{"compound": "tetragonal SnGeSe2", "space_group": "#99", "method": "rev-vdW-DF2", "cell volume per atom [A^3/atom]": 26}
{"compound": "AgAl7", "space_group": "P-6m2", "method": "DFT-PBEsol", "cell volume per atom [A^3/atom]": 16}
{"compound": "cubic SrTiO3", "space_group": "#221", "method": "PET-OMat-S (machine-learned potential)", "cell volume per atom [A^3/atom]": 12, "expt.": "volume = 11.85 Å³/atom (diffraction)"}
{"compound": "Ge5SiN8", "space_group": "I-4", "system": "-1.2% biaxial strain in the (001) plane", "method": "PET-MAD-S 1.6 (machine-learned potential)", "cell volume per atom [A^3/atom]": 11}
{"compound": "W", "system": "-1% equibiaxial strain in (110)", "method": "EAM (force field)", "cell volume per atom [A^3/atom]": 15, "expt.": "unstrained W (Im-3m): volume = 15.85 Å³/atom (diffraction)"}
{"compound": "Ga2Al2BP5", "space_group": "R3m", "system": "-4.5% uniaxial strain along [11-20]", "method": "DFT-PBE", "cell volume per atom [A^3/atom]": 19}
{"compound": "AuBr", "space_group": "P42/ncm", "system": "+1.6% biaxial strain in the (001) plane", "method": "SevenNet-0+D3(BJ) (machine-learned potential)", "cell volume per atom [A^3/atom]": 28, "expt.": "unstrained AuBr (P42/ncm): volume = 28.02 Å³/atom (diffraction)"}
{"compound": "Mn3Ag2Cu5", "space_group": "P4/mmm", "method": "DFT-PBEsol", "cell volume per atom [A^3/atom]": 13}
{"compound": "monoclinic TaNb2AsO10", "space_group": "#6", "system": "at a pressure of 8 GPa", "method": "DFT-PBEsol", "cell volume per atom [A^3/atom]": 13}
{"compound": "w-BN", "space_group": "P63mc", "system": "+1.5% biaxial strain in the (0001) plane", "method": "PET-OMAD-S (machine-learned potential)", "cell volume per atom [A^3/atom]": 6, "expt.": "unstrained BN (F-43m): volume = 5.91 Å³/atom (diffraction)"}
{"compound": "BeMg3O4", "space_group": "P3m1", "method": "DFT-PBEsol", "cell volume per atom [A^3/atom]": 11}
{"compound": "monoclinic ZrTi2PtSi4", "space_group": "#6", "system": "under uniaxial strain of -1.5% in the [010] direction", "method": "DFT-PBE", "cell volume per atom [A^3/atom]": 16}
{"compound": "trigonal InGa5N6", "space_group": "#157", "system": "-1% equibiaxial strain in (10-10)", "method": "DFT-PBEsol", "cell volume per atom [A^3/atom]": 12}
{"compound": "Pb4SSeTe2", "space_group": "Pmm2", "system": "-0.8% biaxial strain in the (001) plane", "method": "DFT-PBE", "cell volume per atom [A^3/atom]": 32}
{"compound": "rhombohedral TiTaC2", "space_group": "#166", "system": "-1.5% equibiaxial strain in (0001)", "method": "PET-OMat-S (machine-learned potential)", "cell volume per atom [A^3/atom]": 11}
{"compound": "Mn2CoNiGe2", "space_group": "P-6m2", "method": "DFT-PBEsol", "cell volume per atom [A^3/atom]": 12}
{"compound": "orthorhombic GeTi2O6", "space_group": "#21", "method": "rigid-ion Morse (force field)", "cell volume per atom [A^3/atom]": 18}
{"compound": "orthorhombic CuBiO2", "space_group": "#62", "method": "DFT-PBEsol", "cell volume per atom [A^3/atom]": 14}
{"compound": "trigonal In2AlP3", "space_group": "#156", "method": "GFN1-xTB (tight binding)", "cell volume per atom [A^3/atom]": 25}
{"compound": "tetragonal NbAsO5", "space_group": "#129", "method": "DFT-PBEsol", "cell volume per atom [A^3/atom]": 13}
{"compound": "cubic CoCuAl", "space_group": "#216", "system": "+0.5% equibiaxial strain in (111)", "method": "DFT-PBE", "cell volume per atom [A^3/atom]": 14}
{"compound": "ZrSe2", "space_group": "P-3m1", "method": "DFT (LDA)", "cell volume per atom [A^3/atom]": 24}
{"compound": "rock salt NaI", "method": "PBE+D3(BJ)", "cell volume per atom [A^3/atom]": 32, "expt.": "volume = 33.90 Å³/atom (diffraction)"}
{"compound": "hexagonal LaCl3", "space_group": "P63/m", "method": "DFT (LDA)", "cell volume per atom [A^3/atom]": 25}
{"compound": "WCrN", "space_group": "P4/nmm", "system": "+2% uniaxial strain along [110]", "method": "DFT-PBEsol", "cell volume per atom [A^3/atom]": 11}
{"compound": "cubic CoMn2O4", "space_group": "#227", "method": "PET-OMat-S (machine-learned potential)", "remark": "not the ground state", "cell volume per atom [A^3/atom]": 11}
{"compound": "rhombohedral Sc2O3", "space_group": "#167", "system": "at a pressure of 4 GPa", "method": "DFT-PBE", "cell volume per atom [A^3/atom]": 12, "expt.": "Sc2O3 (Ia-3) at ambient pressure: volume = 11.80 Å³/atom (diffraction)"}
{"compound": "AlSb", "space_group": "P63/mmc", "system": "at 0.5 GPa", "method": "DFT-PBE", "cell volume per atom [A^3/atom]": 24, "expt.": "AlSb (F-43m) at ambient pressure: volume = 28.86 Å³/atom (diffraction)"}
{"compound": "trigonal CoNiSe2", "space_group": "#164", "system": "+1% equibiaxial strain in (0001)", "method": "DFT-PBEsol", "cell volume per atom [A^3/atom]": 15}
{"compound": "HfAg5Sn2", "space_group": "Pmm2", "method": "DFT (r2SCAN)", "cell volume per atom [A^3/atom]": 19}
{"compound": "tetragonal ZnSn3O4", "space_group": "#107", "system": "under uniaxial strain of +1% in the [001] direction", "method": "PBE+D3(BJ)", "cell volume per atom [A^3/atom]": 17}
{"compound": "orthorhombic TmGd2Pd4Ge4", "space_group": "#71", "method": "PBE+U", "cell volume per atom [A^3/atom]": 19}